Cd3(C4O4)2(OH)2 (C2/m): calculated and measured properties

Volume. Calculations give 11.55 Å³/atom with r²SCAN+rVV10. Experiment gives 11.71 Å³/atom (291 K, diffraction).